Computed values

Compound & Symmetry & Method & Remark & Result & measured \\
\hline
CoSbF₈ & P-1 & r2SCAN+U & - & maximum local magnetic moment 2.92 μB; magnetization 0.00 T; FM stabilisation energy against the most favourable competing order -1 meV per magnetic atom & - \\
CsCrBr3 & P63/mmc & r2SCAN+rVV10 & - & maximum local magnetic moment 3.62 μB; magnetization 0.00 T; abs(P(E_F)) 0.0 %; FM stabilisation energy against the most favourable competing order -8 meV per magnetic atom & - \\
chromium manganese arsenide CrMnAs₂ & Pmn2₁ & PBE & - & maximum local magnetic moment 2.18 μB; magnetization 0.78 T; abs(P(E_F)) 48 %; FM stabilisation energy against the most favourable competing order 25 meV per magnetic atom & - \\
KCoCrF6 & I-4m2 & r²SCAN & - & maximum local magnetic moment 2.59 μB; magnetization 0.57 T; FM stabilisation energy against the most favourable competing order 10 meV per magnetic atom & - \\
Li3Ni2MnO6 & C2/m & r²SCAN & - & maximum local magnetic moment 2.51 μB; magnetization 0.00 T; abs(P(E_F)) 0.0 %; FM stabilisation energy against the most favourable competing order -10 meV per magnetic atom & - \\
NaFeO2 & Pna21 & PBE0 & - & maximum local magnetic moment 3.74 μB; magnetization 0.00 T; FM stabilisation energy against the most favourable competing order -282 meV per magnetic atom & ordered moment 4.2 μB (β, for Fe, 290 K); NaFeO2 (R-3m): saturation moment per atom 1.25 μB (in a saturating field, pulsed-field magnetization to 25 T) \\
cesium cobalt oxide Cs₅Co₂O₇ & P2₁/c & r2SCAN+U & - & maximum local magnetic moment 2.67 μB; magnetization 0.00 T; abs(P(E_F)) 0.0 %; FM stabilisation energy against the most favourable competing order -105 meV per magnetic atom & - \\
Sr2CrRuO5 & I4mm & r²SCAN & - & maximum local magnetic moment 2.03 μB; magnetization 0.00 T; abs(P(E_F)) 100 % & - \\
Mn₂(CO₃)(SO₃) & Pmc2₁ & r2SCAN+U & - & maximum local magnetic moment 4.28 μB; magnetization 0.00 T; FM stabilisation energy against the most favourable competing order -14 meV per magnetic atom & - \\
L21 Co₂CrSi & - & PBE & - & maximum local magnetic moment 1.94 μB; magnetization 1.04 T; abs(P(E_F)) 100 %; FM stabilisation energy against the most favourable competing order 98 meV per magnetic atom & - \\
chromium oxide Cr₃O₈ & P-1 & r²SCAN & - & maximum local magnetic moment 1.55 μB; magnetization 0.00 T; FM stabilisation energy against the most favourable competing order -8 meV per magnetic atom & - \\
titanium hydride TiH & P6₃/mmc & r²SCAN & the magnetic order is undecided & maximum local magnetic moment 0.29 μB; magnetization 0.32 T; abs(P(E_F)) 10 %; FM stabilisation energy against the most favourable competing order 2 meV per magnetic atom & - \\